Task: estimate the LAK result for TiBrCl in Imma.
Answer: net magnetic moment μ 0.67 μB/atom

Q: What does PBE give for Ge3Si3N8 in R3, no. 146 (biaxially strained by +1% in the (0001) plane)?
A: The V/N is 10.8 Å3/atom.

Q: What does HSE06@PBE give for BaSrZrSnO6 in I-4?
A: The calculated direct band gap is 5.604 eV.

Q: What does revPBE give for OsCaBa2O6 in Fm-3m, no. 225 (biaxially strained by +1.5% in the (111) plane)?
A: The V/N is 15.7 Å3/atom.
When unstrained OsCaBa2O6 (Fm-3m) is measured, the volume is 14.60 Å³/atom (diffraction).

Task: estimate the PET-OMAD-S (machine-learned potential) result for VTaAl2O8 in P2, no. 3.
Answer: lowest zone-centre optic mode frequency (negative when imaginary) 134.4 cm^-1

Task: estimate the PBE result for PtIrW2 in Pmm2, no. 25 (remark: without LO-TO splitting).
Answer: highest phonon wavenumber at q = 0 (without LO–TO splitting) 184 cm^-1

Task: estimate the PBE result for Co2MoTi3 in Fmm2, no. 42 (+1% axial strain in the [100] direction).
Answer: N(E) within ~0.2 eV of E_F 1.290 states/eV per atom, E(ε) − E(0) 0.736 meV/atom and longitudinal stress in uniaxial tension (+) or compression (−) 1.981 GPa

Q: What does GW (G0W0@PBE) give for Sb2SeTe2 in R3m, no. 160?
A: The calculated E_gap is 0.22 eV.
Experimentally, Sb2SeTe2 (R-3m) has a band gap of 0.34 eV (296 K, optical transmission).

Task: estimate the rSCAN result for CuMg2Ge in F-43m, no. 216.
Answer: V/N 17.1 Å3/atom

Q: What does PBE give for Ga2Zn2CdO6 in R3m, no. 160?
A: The harmonic average of the effective mass of holes over crystal directions is 0.659 m_0.

Q: What does PBE give for MoAg in Cmmm?
A: The V/N is 16.4 Å3/atom.

Q: What does PET-OMAD-S (machine-learned potential) give for Li3AuBr4 in I4/mmm?
A: The V/N is 21.0 Å3/atom.

Q: What does GW (G0W0@PBE) give for SnTiSr2O6 in P4/mmm, no. 123?
A: The calculated E_gap is 3.60 eV.

Q: What does MACE-MPA-0 (machine-learned potential) give for In2GeSiO7 in Cm (remark: without LO-TO splitting)?
A: The highest phonon wavenumber at q = 0 (without LO–TO splitting) is 1009 cm^-1.

Task: estimate the PBE result for InScN2 in R-3m, no. 166.
Answer: elastic stiffness constant C13 88.07 GPa, elastic stiffness constant C33 338.1 GPa and elastic stiffness constant C44 73.32 GPa

Task: estimate the rigid-ion Morse (force field) result for ilmenite TiNiO3 (+2.4% axial strain in the [1-100] direction).
Answer: V/N 10.5 Å3/atom
Experimentally, unstrained TiNiO3 (R-3) has a volume of 10.11 Å³/atom (diffraction).